Crystal, Symmetry, Case, Theory, Remark, Result, experiment
AgIn0.5Ga0.5Te2, #122, substitutionally disordered alloy, HSE06, -, computed band gap with SOC 0.91 eV; computed band gap bowing parameter 0.11 eV, "AgIn0.5Ga0.5Te2 (alloy, I-42d): band gap 1.16 eV (film, 295 K, optical absorption edge)"
α-quartz germania, -, oxygen divacancy (Vac_O–Vac_O), HSE06, -, pair binding energy (isolated defects minus complex) for Fermi level in the middle of the gap 0.10 eV; pair binding energy (isolated defects minus complex) for neutral pair from neutral constituents 0.10 eV, -
LaCuOS (lanthanum copper oxysulfide), #129, "F incorporated on the O sublattice, at the defect's most favorable μ limit", r²SCAN with HSE06 band edges, -, ΔE_f(q = +1) with the Fermi energy at the VBM -0.75 eV; ΔE_f(q = 0) with the Fermi energy at the VBM 2.13 eV, -
Rb2UF6, Cmcm, "(021) surface, ending in F over Rb and 3 F, from the bulk band edges", HSE06, -, IP 5.3 eV, -
In4Te3 (tetraindium tritelluride), #58, "(100) surface, terminated by In over InTe3, from the bulk band edges", r²SCAN+rVV10, -, EA 4.8 eV, -
In2 O3 Ti1 (100) surface, #62, terminated by O over O and In, r²SCAN+U, -, perpendicular relaxation of the outermost oxygen atoms away from the slab's central plane -0.01 Å, -
AgCrP2S6 (silver chromium thiophosphate), #13, "(010) surface, terminated by Ag over 2 S, from the bulk band edges", HSE06, -, EA 4.0 eV, -
Hf1 O8 Zr3, #1, "F incorporated on the O sublattice, at (0.34, 0.36, 0.4), Wyckoff 1a", HSE06, further charges may be stable, trap level E_t − E_v (-1/+1) 5.22 eV; trap depth E_c − E_t (-1/+1) 0.34 eV, -
bixbyite indium(III) oxide, -, N-vacancy pair (N_O–Vac_O), PBE0, the host may rearrange around N_O–v_O(+6); N_O–v_O(+6) may not be converged; the host may rearrange around N_O–v_O(+4), trap level E_t − E_v (+4/+6) 0.84 eV, -
Mo3 O14 P2 Sr1 (10-1) surface, #11, "terminated by O over MoO3, from the bulk band edges", r²SCAN+U, -, EA 4.0 eV, -
Ba1 Ga3 Pt1 (112) surface, #107, terminated by Ga over BaGa2, r2SCAN, -, electron work function 3.3 eV, -
Re2 S1 Se3, #2, -, r²SCAN+rVV10, -, distance between the nearest rhenium and sulfur atoms 2.34 Å; distance between the nearest rhenium and selenium atoms 2.42 Å, -
C6H5K2NaO7 (sodium dipotassium citrate), #2, hole trapped by its own lattice distortion, r²SCAN+rVV10, -, self-trapping energy 1.06 eV; E_t − E_v 2.95 eV; lattice distortion energy 1.89 eV, -
Hf1 Mn6 Sn6, #191, dilute limit of In doping, r2SCAN, it replaces Sn; with a chemical potential of 0.0 eV for the replaced atom, heat of solution ΔH_sol from the pure element -0.10 eV, -
rhombohedral lithium niobate (11-20) surface, #161, "terminated by a half-occupied layer of O over a half-occupied layer of O and O, from the bulk band edges", HSE06, -, IP 9.2 eV, -
Al1 Ga2 N3, #44, -, r²SCAN with HSE06 band edges, -, p-type pinning energy E_pin(p) − E_VBM 0.23 eV; depth of the n-type pinning level below E_C -0.95 eV, -